First-principles data

half-Heusler HfPdSn; r2SCAN meta-GGA; incompressibility: 135 GPa
AsGa2Sb [I-42d]; Boltzmann equation in r2SCAN+rVV10; coherence fraction κC/(κP + κC) at 300 K from r2SCAN BTE calculations: 1.04 %; max-to-min anisotropy ratio of the phonon thermal conductivity at 300 K from r²SCAN BTE calculations: 1.14; minimum principal component of κph(300 K) from the BTE at the r²SCAN level: 20.05 W m-1 K-1; r2SCAN BTE mode-averaged phonon linewidth normalized by frequency at 300 K: 0.50 %; mean phonon thermal conductivity κph at 300 K calculated using r2SCAN with van der Waals corrections: 21.89 W m-1 K-1
MnPd6Tl [I4mm]; r2SCAN meta-GGA; incompressibility: 155 GPa
GeO5Pb3 [P2_1]; r2SCAN+rVV10; incompressibility: 39 GPa
Nb2PdS6 [C2/m], (20-1) surface; r2SCAN+rVV10; work function φ: 5.80 eV
MgZrPt4 intermetallic [F-43m]; r2SCAN meta-GGA; average volume per atom: 17.2 A^3/atom
yttrium zirconium oxide (Y4Zr3O12) [P-1], temperature: 300, grain: 20; DFT (PBEsol); κL in the highest-conductivity direction (BTE, PBEsol, 300 K): 6.90 W m-1 K-1; average lattice thermal conductivity of the isotopically pure crystal at 300 K (BTE, PBEsol): 5.90 W m-1 K-1; PBEsol-BTE ratio of four-phonon to total scattering for heat-transporting modes at T = 300 K: 3.9 %; thermal-conductivity-weighted median phonon mean free path Λ50 at 300 K (Boltzmann transport, PBEsol): 50.9 nm; lattice thermal conductivity along the a axis at 300 K from the Boltzmann transport equation with the PBEsol functional: 5.85 W m-1 K-1; PBEsol phonon thermal conductivity in the b direction at 300 K from Boltzmann transport theory: 6.72 W m-1 K-1
O4Y2 [C2/m]; HSE06 hybrid DFT; calculated band gap: 5.75 eV
ClInSe [P2_1/c]; HSE06+D3; E_f: -0.96 eV per atom
BaRhCd intermetallic [Pnma], (210) facet; r2SCAN meta-GGA; work function φ: 2.91 eV
La5AlSi2O13 [Pm], (010) surface; r2SCAN meta-GGA (remark: may be polar); specific surface energy: 1.97 J m-2
Al2BiP [I-42d]; HSE06+D3; calculated min. direct gap: 1.41 eV; mass density: 4.99 g/cm³; E_compound − E_competing phases: 83 meV atom⁻¹
magnesium mercury selenide (MgHg4Se5) [I-4]; r2SCAN+rVV10; magnetic moment: 0.00 μ_B/atom
orthorhombic ZnSiN2 [Pna21]; AMSET (on r2SCAN's bands); μn (photodiode): 348.5 cm² V⁻¹ s⁻¹; μp in the photodiode: 40.2 cm² V⁻¹ s⁻¹
Ca2P2Se6 [P2_1/c]; r2SCAN meta-GGA; E_f: -1.06 eV per atom
cadmium zinc telluride (Cd3ZnTe4) [P-43m]; r2SCAN+rVV10; elastic shear modulus: 16 GPa; E: 42 GPa
NaCl-type SZn, gap: HSE06, wavelength: 633, thickness: 500; r2SCAN with independent particles and HSE06's gap, at long wavelengths; n(0) (IPA): 2.82; independent-particle birefringence Δn in the long-wavelength limit: 0.000; vs observed: SZn (phase not stated): refractive index 2.37 (single value); SZn (wurtzite, P63mc): size of the birefringence 0.004 (single crystal, at 1400 nm)
FSY [P6_3/mmc]; HSE06 hybrid DFT; calculated band gap: 3.57 eV
CdSn2Bi2 [I4/mmm]; r2SCAN+rVV10; average volume per atom: 34.5 A^3/atom
strontium holmium selenide (Sr2Ho3Se6) [C2/m]; anisotropic Eliashberg theory in r2SCAN; anisotropic Eliashberg Tc (r2SCAN): 0.0 K
Mo7Tc intermetallic [Im-3m]; isotropic Eliashberg theory in r2SCAN; isotropic Eliashberg Tc: 7.2 K
beta-NaFeO2-type GaLiS2; r2SCAN meta-GGA; mass density: 2.91 g/cm³; E_compound − E_competing phases: -103 meV atom⁻¹; atomization energy per atom: 3.76 eV per atom; vs observed: density 2.94 g/cm³ (calculated X-ray density)
orthorhombic MnNiGe [Pnma]; r2SCAN+DMFT at 600 K with a fixed double counting; relative resistivity variation (assumed scattering rate 1/τ → 0.1/τ): 1 %; paramagnetic-state power factor at 600 K from dynamical mean-field theory: 0.0 μW/(cm K²); κe(600 K) from paramagnetic DMFT: 7.7 W m-1 K-1
Sr2InOsO6 [P21/c]; r2SCAN meta-GGA; largest site-resolved magnetic moment: 1.38 μ_B; saturation magnetic polarisation Js: 0.00 T; energetic preference for ferromagnetism over the lowest-lying alternative ordering: -14 meV per magnetic atom; vs observed: ordered moment 1.77 μB (powder, for Os, neutron diffraction)